Calculated properties

r2SCAN+U predicts that NiSeO₄·H₂O [C2/c] has a volume of 10.4 Å³ per atom.

In experiments on HfN (Fm-3m), the volume is 11.53 Å³/atom (diffraction). r²SCAN gives rock-salt HfN [Fm-3m] a volume of 11.6 Å³ per atom.

r²SCAN predicts that CdNi [P4/mmm] has a magnetic moment of 0.00 μB per atom.

phonons alone in PBEsol, with the spins held in order, at 300 K gives Co₅Fe₁₁ [Pm3̄m] a phonon-limited resistivity at 300 K of 3.43 μΩ cm and a phonon-limited mean free path of electrons at 300 K of 42.4 nm.

r²SCAN predicts that Sc2OsIr [Fm-3m] has a magnetic moment of 0.00 μB per atom.

HSE predicts that Ga₂SiS [I4̄2d] has a calculated least direct gap of 2.26 eV.

r2SCAN+DMFT at 600 K with a fixed double counting predicts that Zn₂PtMn [Fm3̄m] (double counting: fixed, bands: r2scan, kelvin: 600) has a resistivity's change with a tenth of the assumed scattering rate of 1 %, a paramagnet's power factor at 600 K by DMFT of 0.1 μW/(cm K²) and an electrons' thermal conductivity at 600 K by DMFT of 9.1 W/(m K).

r2SCAN+rVV10 gives spinel Zr₂CuS₄ a volume of 19.9 Å³ per atom.

r²SCAN gives a (010)-oriented surface of KI₃ [Pnma] an ionization energy of 6.20 eV.

r2SCAN, with independent particles predicts that α2-AlTi₃ has a film's extinction coefficient k at 248 nm of 2.06 and a film's refractive index n at 248 nm of 1.60.

As measured, Al2O3 (corundum, R-3c) has a shear modulus of 162 GPa. As measured, Al2O3 (phase not stated) has a Young's modulus of 379 GPa (fibre). r2SCAN+rVV10 gives θ-Al₂O₃ [C2/m] a shear modulus of 114 GPa and a Young's modulus of 288 GPa.

HSE06, with r2SCAN's spin-orbit correction gives double perovskite MgBa₂TeO₆ a calculated band gap in the photodiode of 4.11 eV.